Cu2HgPbTe4 (I-42m); r2SCAN meta-GGA; D_calc 6.965 g/cm³; nearest-neighbor distance averaged over all atoms 2.658 Å; a 6.297 Å; c-axis lattice parameter 12.57 Å; mean Pb-site bond distance (CN = 4) 2.927 Å
Mo5Ge3 (molybdenum germanide) (I4/mcm); DFT (PBE); V/N 15.2 Å^3/atom
ZrW2 (Fd-3m), +1.2% uniaxial strain along [111]; PW91; V/N 18.9 Å^3/atom [lab value: unstrained ZrW2 (Fd-3m): volume 18.51 Å³/atom (diffraction)]
ZrTaW2Si8 (zirconium tantalum tungsten silicide) (C222), uniaxial [100] strain of -2%; DFT (PBEsol); a 8.243 Å; b 8.683 Å; c-axis lattice parameter 4.743 Å; D_calc 8.457 g/cm³; nearest-neighbor distance averaged over all atoms 2.541 Å; minimum first-shell coordination distance d_min of Ta 2.568 Å
CdMg2Bi2 intermetallic (P-3m1); DFT (PBEsol) (remark: without LO-TO splitting); highest optical phonon frequency at Γ 202 cm^-1
hafnium germanate (HfGeO4) (P4/nbm); MACE-MPA-0 (machine-learned potential); softest optical mode frequency at q = 0 (negative if unstable) 115.7 cm^-1
CaZrSi2 (Amm2), +1% biaxial strain in the (001) plane; DFT (PBEsol); V/N 19.8 Å^3/atom
In2Ga3N5 (indium gallium nitride) (R3m), under biaxial strain of +1% in the (0001) plane; PBE+D3; theoretical bandgap 0.33 eV [lab value: In2Ga3N5 (alloy, P63mc): band gap 2.05 eV (film, optical transmission)]
TiTaNbN3 (titanium tantalum niobium nitride) (Pmm2), uniaxial [001] strain of -2%; DFT-LDA; near-Fermi-level density of states (DOS, window half-width ≈ 0.4 eV) 0.428 states/eV per atom
C2 Co1 N2 S2, 2D form; DFT (PBE); softest optical mode frequency at q = 0 (negative if unstable) -69.97 cm^-1
Mo1 Se2 Te2 W1 (P-6m2), under biaxial strain of -0.75% in the (0001) plane; r2SCAN+D3(BJ); hole conductivity effective mass (directional harmonic mean) 0.634 m₀; ΔE vs. the undeformed cell 1.670 meV atom⁻¹; mean in-plane stress (negative in compression) -1.486 GPa
PtIrSi (platinum iridium silicide) (F-43m); MACE-MPA-0 (machine-learned potential); G_VRH 85.75 GPa; VRH-averaged elastic modulus E 229.1 GPa; single-crystal elastic constant C11 395.2 GPa; single-crystal elastic constant C12 151.6 GPa; single-crystal elastic constant C44 67.57 GPa; νH 0.336
Al2 As1 Sb1 (P-4m2), uniaxial [110] strain of -1%; GW (G0W0@PBE); theoretical minimum vertical band gap 1.185 eV
HfZrSi2O8 (Amm2); DFT (PBEsol); theoretical minimum vertical band gap 3.126 eV
C1 N3 Ta4 (Cmmm); BLYP; near-Fermi-level density of states (DOS, window half-width ≈ 0.2 eV) 0.342 states/eV per atom
MgNiO2 (magnesium nickel oxide) (C2/m); DFT (PBE) (remark: doubtful); softest optical mode frequency at q = 0 (negative if unstable) 167.6 cm^-1
Ag4CuAuIn2 (Pmm2); DFT (PBE); ΔHf -0.04 eV per atom
N5 Nb2 Si2 Zr1 (R3m); PET-OMAD-S (machine-learned potential) (remark: without LO-TO splitting); highest optical phonon frequency at Γ 672 cm^-1
SnZnSi2O6 (C2/c), +0.75% biaxial strain in the (100) plane; r2SCAN meta-GGA; electron band mass 1.15 m₀
Co2PtNiSi4 (cobalt platinum nickel silicide) (Pm); WC; near-Fermi-level density of states (DOS, window half-width ≈ 0.2 eV) 0.275 states/eV per atom
lithium metagallate (LiGaO2) (P4/mmm), +1.6% axial strain along [001] at fixed cross-section; SevenNet-l3i5+D3(BJ) (machine-learned potential); ΔE vs. the undeformed cell 3.124 meV atom⁻¹; uniaxial stress σ (positive in tension) 7.259 GPa
Sn2P (tin phosphide) (I41/amd), under biaxial strain of +1.5% in the (001) plane; DFT (PBE); near-Fermi-level density of states (DOS, window half-width ≈ 0.2 eV) 0.410 states/eV per atom; ΔE vs. the undeformed cell 3.834 meV atom⁻¹; mean in-plane stress (negative in compression) 1.593 GPa
C2 Si1 Ta1 (P63mc), uniaxial [1-100] strain of +3%; DFT (PBE); mean lateral strain ε_lat -0.634 %
Sc2Se2Te, sheet, -0.75% biaxial strain in its plane; PET-MAD-S 1.6 (machine-learned potential); ΔE vs. the undeformed cell 0.941 meV atom⁻¹; mean in-plane 2D stress (positive = tensile) -0.783 N/m
zinc-blende titanium monoantimonide; DFT-LDA (remark: doubtful: it includes the strain energy of another functional's geometry); total-energy difference E − E_P63/mmc 852.9 meV atom⁻¹
Co3Ge2 (P-6m2); DFT (PBEsol); V/N 12.5 Å^3/atom
Zr2HfO6 (zirconium hafnium oxide) (P-3m1), under an applied pressure of 2.5 GPa; DFT (PBE); hole conductivity effective mass (directional harmonic mean) 0.715 m₀
Bi1 In2 Sb1 Te6, 2D form, uniaxial Δa/a0 = +2%, with a the shortest lattice vector; SCAN (remark: doubtful: the gap is so narrow that the bands may be crossed or inverted); theoretical bandgap 0.10 eV
V2CrN3 (Immm); DFT-LDA; total magnetic moment per atom 0.18 μB per atom
LiNiSi2 (lithium nickel silicide) (Cmcm); DFT (PBE); ΔHf -0.27 eV per atom
Ge5 Si3 (P3m1), under an applied pressure of 4 GPa; DFT (PBEsol) (remark: doubtful: the gap is so narrow that the bands may be crossed or inverted); theoretical minimum vertical band gap 0.443 eV
Co3NiC2 (cobalt nickel carbide) (Pm), under biaxial strain of +2.4% in the (001) plane; SevenNet-0 (machine-learned potential); V/N 9.4 Å^3/atom